Bi₃Te₂Se (P3m1), (0001) in-plane biaxial strain of -1.6%; PET-MAD-S 1.6+D3(BJ) (machine-learned potential); atomic volume 32.9 Å^3/atom
Fe₂Pt₃Pd₃ intermetallic (P4mm); PET-OMat-S (machine-learned potential); atomic volume 14.8 Å^3/atom
strontium hafnium tantalum oxide Sr₂HfTaO₆ (P4/mmm); r2SCAN; atomic volume 13.5 Å^3/atom
AuCu3-type ScIn3 (Pm-3m), -2.4% uniaxial strain along [111]; PBEsol; atomic volume 21.9 Å^3/atom; vs observed: unstrained ScIn3 (Pm-3m): volume 22.18 Å³/atom (diffraction)
NaBaZrBiO₆ (P4/nmm); r2SCAN; atomic volume 14.5 Å^3/atom
molybdenum iron gallium germanide MoFeGa₂Ge₂ (P4̄m2), uniaxially strained by -0.8% along [100]; PET-OMat-S (machine-learned potential); atomic volume 16.1 Å^3/atom
2H-indium arsenide; GFN1-xTB (tight binding); atomic volume 28.1 Å^3/atom; vs observed: InAs (F-43m): volume 27.79 Å³/atom (diffraction)
hexagonal close-packed ruthenium, (0001) in-plane biaxial strain of +0.5%; PBEsol; atomic volume 13.4 Å^3/atom; vs observed: unstrained Ru (P63/mmc): volume 13.55 Å³/atom (diffraction)
cubic tantalum nitride; r2SCAN; atomic volume 10.7 Å^3/atom; vs observed: TaN (P6/mmm): volume 11.31 Å³/atom (diffraction)
ordered Ta₀.₃₇₅Nb₀.₆₂₅N (Imm2); PET-OMAD-S (machine-learned potential); atomic volume 10.4 Å^3/atom
ordered PbS₀.₇₅Te₀.₂₅ (P1̄); PBE; atomic volume 29.0 Å^3/atom
lithium magnesium manganese oxide Li₂MgMn₃O₈ (R3̄m); r2SCAN; atomic volume 9.8 Å^3/atom
In₂Al₄N₅P (P3m1), (0001) in-plane biaxial strain of +0.5%; PET-MAD-S 1.6 (machine-learned potential); atomic volume 13.5 Å^3/atom
cesium thallium iodide CsTlI₂ (P4/mmm); MACE-MPA-0 (machine-learned potential); atomic volume 44.5 Å^3/atom
barium lead oxide BaPbO₂ (R3̄m); PBE+D3(BJ); atomic volume 25.3 Å^3/atom
Sn₂Ge₅Si₅ (Pm); PBEsol; atomic volume 23.4 Å^3/atom